Pb5Ge3O11 (P3): calculated and measured properties

Bulk modulus
- calculated, BLYP: 26 GPa
- calculated, rVV10: 41.9 GPa
- calculated, optB86b-vdW: 39.1 GPa
- calculated, PBE+D3: 28.7 GPa
- calculated, r2SCANh: 37.4 GPa
- calculated, HSE: 31.7 GPa
- calculated, GGA-PBEsol: 37 GPa
- calculated, revTPSS: 33.6 GPa
- calculated, B3LYP: 28.5 GPa
- calculated, DFT-LDA: 42.2 GPa
- calculated, r2SCAN0: 37.2 GPa
- calculated, r²SCAN: 37.5 GPa
- calculated, GGA-PBE: 31.1 GPa
- calculated, MS2: 37.2 GPa
- experiment: 39.44 GPa (trigonal, single crystal, 298 K, Hill average of single-crystal constants, adiabatic, resonance)
- experiment: 39.51 GPa (trigonal, single crystal, 298 K, Hill average of single-crystal constants, adiabatic, ultrasonic pulse)

Shear modulus
- calculated, PBE0: 21.3 GPa
- calculated, r2SCANh: 23.3 GPa
- calculated, rVV10: 22.7 GPa
- calculated, RPBE: 15.7 GPa
- calculated, PBE+D3: 21 GPa
- calculated, HSE: 21 GPa
- calculated, vdW-DF-cx: 22.4 GPa
- calculated, r2SCAN0: 23.9 GPa
- calculated, r²SCAN: 22.9 GPa
- calculated, vdW-DF2: 20.5 GPa
- calculated, LAK: 22.2 GPa
- calculated, GGA-PBEsol: 21.1 GPa
- calculated, rev-vdW-DF2: 22.3 GPa
- calculated, DFT-LDA: 23.5 GPa
- experiment: 23.82 GPa (trigonal, single crystal, 298 K, Hill average of single-crystal constants, adiabatic, ultrasonic pulse)
- experiment: 23.91 GPa (trigonal, single crystal, 298 K, Hill average of single-crystal constants, adiabatic, resonance)

C13
- calculated, PBE+D3: 8.8 GPa
- calculated, r2SCANh: 15.5 GPa
- calculated, optB86b-vdW: 19.4 GPa
- calculated, PBE0: 11.5 GPa
- calculated, HSE: 11.1 GPa
- calculated, vdW-DF2: 16.1 GPa
- calculated, rev-vdW-DF2: 18.1 GPa
- calculated, GGA-PBE: 12.1 GPa
- calculated, vdW-DF3-opt2: 18.8 GPa
- calculated, revPBE: 7.4 GPa
- calculated, r²SCAN: 16.2 GPa
- calculated, GGA-PBEsol: 16.8 GPa
- calculated, DFT-LDA: 22.2 GPa
- calculated, HSE06+D3: 17 GPa
- experiment: 17.9 GPa (298 K, ultrasonic pulse superposition)
- experiment: 18.9 GPa (298 K, ultrasonic)

C66
- calculated, HSE06+D3: 22.7 GPa
- calculated, vdW-DF3-opt2: 21.1 GPa
- calculated, r²SCAN: 21.4 GPa
- calculated, DFT-LDA: 21.6 GPa
- calculated, LAK: 20.2 GPa
- calculated, BLYP: 17.6 GPa
- calculated, rVV10: 21.3 GPa
- calculated, PBE0: 20.4 GPa
- calculated, GGA-PBE: 18.3 GPa
- calculated, RPBE: 16 GPa
- calculated, HSE: 20.2 GPa
- calculated, GGA-PBEsol: 19.6 GPa
- calculated, vdW-DF-cx: 20.7 GPa
- calculated, vdW-DF2: 19.6 GPa
- experiment: 21.3 GPa (298 K, ultrasonic pulse superposition)
- experiment: 21.1 GPa (298 K, ultrasonic)

Lattice constant c
- calculated, RPBE: 11.23 Å
- calculated, vdW-DF-cx: 10.69 Å
- calculated, BLYP: 11.19 Å
- calculated, PBE+D3: 10.79 Å
- calculated, GGA-PBEsol: 10.69 Å
- calculated, HSE06+D3: 10.61 Å
- calculated, HSE: 10.83 Å
- calculated, PBE0: 10.82 Å
- calculated, GGA-PBE: 10.94 Å
- calculated, rVV10: 10.84 Å
- calculated, revTPSS: 10.76 Å
- calculated, DFT-LDA: 10.52 Å
- calculated, optB88-vdW: 10.78 Å
- calculated, r²SCAN: 10.73 Å
- experiment: 10.624 Å (ferroelectric, trigonal P3)
- experiment: 10.663 Å (298 K, diffraction)

C33
- calculated, PBE+D3: 79.2 GPa
- calculated, r²SCAN: 85.7 GPa
- calculated, r2SCAN+rVV10: 99.5 GPa
- calculated, r2SCANh: 85.3 GPa
- calculated, DFT-LDA: 100 GPa
- calculated, r2SCAN0: 84.2 GPa
- calculated, vdW-DF-cx: 92.9 GPa
- calculated, GGA-PBE: 64.7 GPa
- calculated, HSE06+D3: 94.8 GPa
- calculated, HSEsol: 83.2 GPa
- calculated, MS2: 83.3 GPa
- calculated, HSE: 68.8 GPa
- calculated, GGA-PBEsol: 82.8 GPa
- calculated, PBE0: 70.2 GPa
- experiment: 93 GPa (298 K, ultrasonic pulse superposition)